DFT results

r2SCAN+rVV10 gives monoclinic indium(III) selenide (In2Se3) in Cc (ISPIN = 1) a volume per atom of 29.1 Å3/atom. When In2Se3 (R-3m) is measured, the volume is 27.85 Å³/atom (diffraction). r2SCAN gives orthorhombic Mn3B2N in Cmmm a bulk modulus K of 169 GPa. r2SCANh gives Li3Mo4O5N3 in Cmc21 a net magnetization of 0.00 μ_B/atom. r2SCAN+rVV10 predicts that monoclinic Bi2MoO5 in P21/c has a volume per atom of 14.7 Å3/atom. r2SCAN predicts that triclinic Rb3K11(Se3)(PO4)4 in P1 (temperature: 300, doping: 20) has a Fermi surface complexity factor at 300 K for a hole concentration of 10²⁰ cm⁻³ of 0.7, a maximum p-type power factor at 300 K (τ = 10 fs) of 5.3 μW/(cm K²), a best-axis power factor S²σ at optimal hole doping at 300 K for a relaxation time of 10 fs of 15.8 μW/(cm K²) and a p-type PF_best/PF_worst at 300 K and the optimal doping for the best axis of 1000. HSE06 gives orthorhombic vanadium(II) phosphate (V3(PO4)2) in Cmce an E_f of -2.50 eV per atom. r2SCAN+U gives monoclinic Li6FeCr(CO3)2(PO4)2 in Pm a volume per atom of 10.3 Å3/atom. r2SCAN+rVV10 predicts that orthorhombic In2SiO3 in Cmc21 has a D_calc of 4.70 g cm⁻³, a decomposition energy (negative if stable) of 49 meV per atom and a cohesive energy (E_coh) of 5.13 eV per atom. r2SCAN+rVV10 predicts that a monoclinic Sr2Hf2S7(310) slab in C2/m has a surface energy σ of 0.41 J/m^2. r2SCAN+rVV10 gives tetragonal Zr2AlSb2 in P-4c2 a calculated energy gap of 0.00 eV. r2SCAN+rVV10 predicts that monoclinic Sc3AsO6 in P21/m has a net magnetization of 0.00 μ_B/atom. r2SCAN predicts that orthorhombic SrZn2MoN4 in Ama2 has a volume per atom of 14.2 Å3/atom. HSE06 predicts that orthorhombic FLiBe (Li2BeF4) in Pnma has a calculated min. direct gap of 11.05 eV. r2SCAN gives CaGe2Bi2 in P-1 an E_f of -0.32 eV per atom. HSE06 predicts that Cu3AsTe4 in Cm has a calculated energy gap of 0.00 eV. r2SCAN gives triclinic Fe2Al2Si3 in P1 an E_f of -0.20 eV per atom. r2SCAN gives hexagonal Nb4SiC3 in P63/mmc a shear modulus of elasticity of 136 GPa and a Young's modulus of 345 GPa. r2SCAN predicts that CrRu3 in P63/mmc has a D_calc of 11.00 g cm⁻³, a decomposition energy (negative if stable) of 41 meV per atom, a cohesive energy (E_coh) of 5.55 eV per atom and a density of states at the Fermi energy of 0.76 per eV per atom. r2SCAN predicts that NiAlGe2 in Cmce has a net magnetization of 0.00 μ_B/atom. r2SCAN+rVV10 gives orthorhombic CuInGe2P4 in P212121 a D_calc of 4.54 g cm⁻³, a decomposition energy (negative if stable) of 20 meV per atom and a cohesive energy (E_coh) of 3.81 eV per atom. HSE06 predicts that orthorhombic MnMo2O4 in Ima2 has a calculated energy gap of 2.68 eV. r2SCAN+U predicts that rhombohedral La4Ti2TcO12 in R-3 has a bulk modulus K of 163 GPa. r2SCAN gives rhombohedral Ga4O3 in R-3m a volume per atom of 14.8 Å3/atom. r2SCAN predicts that monoclinic zinc aluminum selenide (ZnAl2Se4) in Cm has a bulk modulus K of 24 GPa. Experimentally, ZnAl2Se4 (defect chalcopyrite, I-4) has a bulk modulus of 43.7 GPa (second-order Birch-Murnaghan fit, high-pressure X-ray diffraction).